In4TeSe2S [Fmm2]; DFT (r2SCAN); first-shell In bond distance (max.): 3.539 Å
Al4Se3S [P3m1], +1.6% equibiaxial strain in (0001); PBE+D3(BJ); E(ε) − E(0): 4.223 meV atom⁻¹; average of the two in-plane principal stresses (tension taken as positive): 1.786 GPa
HfSn3S8 [R-3m], +1.5% biaxial strain in the (0001) plane; DFT-PBEsol; unit-cell parameter a: 7.431 Å; c lattice constant: 17.68 Å; D_calc: 4.662 g cm⁻³; ⟨dNN⟩: 2.566 Å; distance from tin to the closest atom in its first coordination shell: 2.582 Å; first-shell Sn bond distance (max.): 2.584 Å
SnPtS2Se2 [P3m1], uniaxial strain ∥ [1-100]: -1.2%; r²SCAN+D3(BJ); calculated Eg^dir: 1.414 eV
SnSi5C6 [Cm], -1% biaxial strain in the (001) plane; GFN1-xTB (tight binding); atomic volume: 11.3 Å³/atom
Na2TaNbO6 [Pmm2], at 3 GPa; SevenNet-0 (machine-learned potential); atomic volume: 12.6 Å³/atom
In2PAs [P3m1], uniaxial strain ∥ [0001]: -1.5%; DFT (LDA); E(ε) − E(0): 1.936 meV atom⁻¹; uniaxial stress (tension positive): -1.613 GPa
SbB4As5 [R3m]; DFT-PBEsol; D_calc: 5.566 g cm⁻³; ⟨dNN⟩: 2.114 Å; unit-cell parameter a: 3.337 Å; c lattice constant: 50.08 Å; ⟨dNN⟩ (Sb site, 4-fold coordination): 3.177 Å
Cu2ZnO4 [I41/amd]; DFT (r2SCAN) (remark: without LO-TO splitting); highest phonon wavenumber at q = 0 (without LO–TO splitting): 696 cm^-1
HTT La2CuO4, uniaxial strain ∥ [001]: +2%; DFT-PBEsol; calculated band gap Eg: 0.00 eV
LaTaO4 [Cmmm]; DFT (LDA); direction-averaged hole mass mh (harmonic mean): 1.307 m₀
chalcopyrite CuAlS2 [I-42d]; DFT-PBEsol; calculated Eg^dir: 1.764 eV; vs measured: band gap = 3.49 eV (chalcopyrite, 300 K, direct, electroreflectance)
bazirite (BaZrSi3O9); DFT-PBE (remark: doubtful); me*: 0.61 m₀
Ga4PbSi [R3m], -1% uniaxial strain along [0001]; DFT-PBEsol; DOS within ~0.2 eV of EF: 0.424 states/eV per atom; E(ε) − E(0): 0.214 meV atom⁻¹; uniaxial stress (tension positive): -0.213 GPa
CaCdSSe [Pmm2]; DFT (LDA); direction-averaged hole mass mh (harmonic mean): 1.706 m₀
Th3Ge2 [P4/mbm], -1.5% equibiaxial strain in (001); DFT (r2SCAN); (001) out-of-plane strain: 1.397 %
WMoO6 [P4/nmm], +0.5% biaxial strain in the (001) plane; DFT (r2SCAN); unit-cell parameter a: 5.321 Å; c lattice constant: 7.998 Å; D_calc: 5.512 g cm⁻³; ⟨dNN⟩: 1.815 Å; distance from tungsten to the closest atom in its first coordination shell: 1.741 Å; first-shell W bond distance (max.): 1.908 Å
Cu3Ti-type Cu3Sn, biaxially strained by +1.5% in the (001) plane, cell otherwise fixed; RPBE; DOS within ~0.2 eV of EF: 0.258 states/eV per atom
TaRuIrCo [Pmmm], -1.5% biaxial strain in the (100) plane; DFT (r2SCAN); atomic volume: 13.6 Å³/atom
orthorhombic Ba2LaCu3O7, -1.5% equibiaxial strain in (001); DFT-PBEsol; atomic volume: 13.2 Å³/atom
L12 Fe3Ni, -3.6% equibiaxial strain in (111); revTPSS; DOS within ~0.2 eV of EF: 1.241 states/eV per atom; spin polarization near EF: 16.07 %; highest spin magnetic moment among all atomic sites: 1.770 μ_B
KAsCO [R3m]; DFT-PBEsol; lowest zone-centre optic mode frequency (negative when imaginary): 47.22 cm^-1; ⟨ε∞⟩: 2.893; n_avg (long-wavelength limit, mean over directions): 1.701; Δn (ne − no): 0.315
Hf2ZrSi3N8 [P1], biaxially strained by +2% in the (010) plane, cell otherwise fixed; DFT-PBEsol; ⟨dNN⟩: 1.814 Å; distance from zirconium to the closest atom in its first coordination shell: 1.974 Å; first-shell Zr bond distance (max.): 2.235 Å
NbWSe4 [P-6m2]; DFT (r2SCAN); DOS within ~0.2 eV of EF: 0.439 states/eV per atom
diamond cubic Si [Fd-3m]; DFT (r2SCAN); calculated Eg^dir: 2.719 eV; vs measured: smallest direct gap = 3.4 eV (298 K, at Γ)
FeB-type HfSi [Pnma], uniaxial strain ∥ [100]: +0.5%; DFT-PBE; DOS within ~0.2 eV of EF: 0.225 states/eV per atom; E(ε) − E(0): 0.246 meV atom⁻¹; uniaxial stress (tension positive): 0.887 GPa
TiBiFe2O6 [R3]; PET-OMat-S (machine-learned potential) (remark: not the ground state); lowest zone-centre optic mode frequency (negative when imaginary): 108.3 cm^-1
SiGe [R-3m]; DFT-PBEsol; calculated band gap Eg: 0.34 eV; vs measured: Si0.5Ge0.5 (alloy, amorphous): optical gap = 1.43 eV (film, hydrogenated a-Si,Ge:H, about 50 at.% Ge, magnetron sputtered, Tauc plot)
K3SbS4 [Cmc21]; DFT-PBE; me*: 0.57 m₀
YTlSSe [R3m]; DFT-PBE; me*: 1.40 m₀
MgZn3O4 [Pm], biaxially strained by +1.5% in the (010) plane, cell otherwise fixed; DFT-PBEsol; calculated band gap Eg: 0.99 eV; vs measured: MgZn3O4 (alloy, P63mc): band gap = 3.83 eV (film, optical absorption)
Mn2CoO3 [P-3m1]; hybrid DFT (HSE06); calculated band gap Eg: 2.92 eV